DFT results

According to r2SCAN+rVV10, Cs2CdS2 in #139 has a cell volume per atom of 42.3 Å3/atom.

According to rev-vdW-DF2, Sr2TeI2 in #164 has a cell volume per atom of 41.8 Å3/atom.

According to DFT (r2SCAN), orthorhombic BaZn2As2 has a cell volume per atom of 23.2 Å3/atom. Measurements on it find a volume of 23.19 Å³/atom (diffraction).

At the r2SCAN+rVV10 level, rhombohedral LAO in #167 shows a cell volume per atom of 10.8 Å3/atom. Experiment gives it a volume of 10.85 Å³/atom (diffraction).